Calculated properties

- RuPdZnGa in F-43m: MACE-MPA-0 (machine-learned potential) (remark: without LO-TO splitting) maximum zone-center phonon frequency (no LO-TO splitting) 174 cm⁻¹
- zinc-blende LiF: PBEsol κl,avg (300 K) 30.72 W m⁻¹ K⁻¹, directionally averaged lattice thermal conductivity at 300 K without isotope scattering 30.97 W m⁻¹ K⁻¹ [experimental value: LiF (Fm-3m): thermal conductivity 11.7 W/(m K) (single crystal)]
- HfCuSn in P-6m2: r²SCAN+rVV10+SOC average DOS within approximately ±0.2 eV of the Fermi level 0.355 states/eV per atom
- rock-salt InN in Fm-3m, -0.8% biaxial strain in the (110) plane: HSE06 (remark: without LO-TO splitting) maximum zone-center phonon frequency (no LO-TO splitting) 310 cm⁻¹ [experimental value: InN (F-43m): highest zone-centre phonon 457 cm⁻¹ (film, Raman scattering)]